Calculated properties

Task: estimate the LDA result for a two-dimensional crystal of alpha-germanium monoselenide (N = 4 layers).
Answer: valence band maximum below the vacuum level 4.5 eV
In experiments on GeSe (orthorhombic layered, Pnma), the ionisation energy is 5.48 eV (XPS).

Task: estimate the PBEsol result for the (11-20) surface of CdHgSeTe (space group R3m) (4.5 Å film).
Answer: valence band maximum below the vacuum level 5.3 eV